First-principles data

HfZrGe2O8 (I-4m2) by LDA -> calculated band gap 4.26 eV
Ga2MgTe3Se (P1, #1) by HSE06 -> calculated band gap 2.37 eV
Pd2Pt8WCr (Fmmm, #69) by HSE06 -> calculated band gap 0.00 eV
HfSn4S4Se6 (P3m1, #156), on the lattice of Sn4GeS4Se6 by r2SCAN0 -> calculated band gap 2.24 eV
ordered Cd0.75Hg0.25S0.75Se0.25 (Amm2, #38) by r2SCAN0 -> calculated band gap 2.24 eV
Ba2ZnO2Br2 (C2/m) by RS-DDH -> calculated band gap 6.21 eV
Ti3B4 (Immm, #71) by r²SCAN -> calculated band gap 0.00 eV
SnBi12O20 (I23, #197), -2.4% uniaxial strain along [111] by HSE06 -> calculated band gap 3.61 eV; vs measured: unstrained SnBi12O20 (I23): band gap = 2.86 eV (powder, 295 K, diffuse reflectance)
In3Pd2 (P-3m1, #164), -0.8% biaxial strain in the (0001) plane by HSE06 -> calculated band gap 0.00 eV
GaTiB (P-6m2, #187), +0.5% biaxial strain in the (0001) plane by HSE06 -> calculated band gap 0.00 eV
NbHf3CN3 (I4mm, #107) by LDA -> calculated band gap 0.00 eV
In5P2Sb3 (I-4m2) by HSE06 -> calculated band gap 0.31 eV